When HfNbN [P3m1] is calculated with r²SCAN, the elastic-constant Debye temperature TD is 455.2 K.

We ran optB88-vdW on ω-Ti (-1.5% biaxial strain in the (0001) plane) and found that its mean atomic volume is 16.4 A^3/atom. Measurements on unstrained Ti (P63/mmc) find a volume of 17.66 Å³/atom (diffraction).

We ran PET-OMat-S (machine-learned potential) on titanium tungsten ruthenium carbide (TiWRuC) [P6_3mc, #186] (remark: without LO-TO splitting) and found that its highest phonon wavenumber at q = 0 (without LO–TO splitting) is 668 cm-1.

We ran PET-OMat-S (machine-learned potential) on wurtzite ZnS [P6_3mc, #186] (remark: without LO-TO splitting) and found that its highest phonon wavenumber at q = 0 (without LO–TO splitting) is 323 cm-1. Measurements on ZnS (F-43m) find a highest zone-centre phonon of 277.5 cm⁻¹ (16 K, Raman scattering).

We ran r²SCAN on intermetallic CoAl5 [P2/m, #10] (remark: without LO-TO splitting) and found that its highest phonon wavenumber at q = 0 (without LO–TO splitting) is 426 cm-1.

We ran MACE-MPA-0 (machine-learned potential) on molybdenum tantalum niobium carbide (MoTaNbC3) [I4mm, #107] and found that its polycrystalline shear modulus in the Voigt-Reuss-Hill approximation is 184.6 GPa, its E_VRH is 470.8 GPa, its c11 is 609.9 GPa, its c12 is 303.6 GPa, its c13 is 175.2 GPa and its c33 is 618.0 GPa.

We ran r²SCAN on Al3P2As [P3m1, #156] and found that its directionally averaged hole effective mass (harmonic mean) is 0.334 m_e.

We ran GGA-PBE on NbSiAs [P4/nmm, #129] (-1.2% biaxial strain in the (001) plane) and found that its density of states within about 0.2 eV of the Fermi energy is 0.203 states/eV per atom, its total energy per atom referenced to zero strain is 5.283 meV per atom and its mean in-plane stress σ∥ (positive = tensile) is -4.245 GPa.

When C15 ZrMo2 (+1.2% biaxial strain in the (001) plane) is calculated with GGA-PBE, the density of states within about 0.2 eV of the Fermi energy is 0.570 states/eV per atom, the total energy per atom referenced to zero strain is 3.748 meV per atom and the mean in-plane stress σ∥ (positive = tensile) is 2.665 GPa.

When strontium aluminum germanide (SrAl2Ge2) [P-3m1, #164] is calculated with GGA-PBEsol, the density of states within about 0.2 eV of the Fermi energy is 0.123 states/eV per atom, the ρ0λ averaged over transport directions is 82.75 10⁻¹⁶ Ω m² and the ρλ figure of merit for basal-plane transport is 65.61 10⁻¹⁶ Ω m².

When MgSnN2 [R-3m] (on the lattice of MgGeN2) is calculated with HSE06@PBE, the calculated bandgap energy is 4.63 eV. Experimentally, unstrained MgSnN2 (alloy, Fm-3m) has a band gap of 2.3 eV.

We ran GW (G0W0 from PBE) on cooperite (PtS) (-1.5% uniaxial strain along [001]) and found that its calculated bandgap energy is 1.19 eV. Experiment gives unstrained PtS (P42/mmc) an optical gap of 1.4 eV (at an unstated temperature, by diffuse reflectance).

We ran GGA-PBE on B2AsSb [R3m, #160] and found that its directionally averaged hole effective mass (harmonic mean) is 0.225 m_e.

When B2 PdBe is calculated with GGA-PBEsol (remark: without LO-TO splitting), the highest phonon wavenumber at q = 0 (without LO–TO splitting) is 383 cm-1.

We ran PET-OMAD-S (machine-learned potential) on yttrium scandium indium nitride (YScInN3) [P3m1, #156] and found that its mean atomic volume is 12.6 A^3/atom.

When LiBaSb [P63/mmc] is calculated with GGA-PBEsol, the polycrystalline shear modulus in the Voigt-Reuss-Hill approximation is 25.07 GPa, the E_VRH is 60.03 GPa, the c11 is 72.64 GPa, the c12 is 13.75 GPa and the c13 is 21.10 GPa.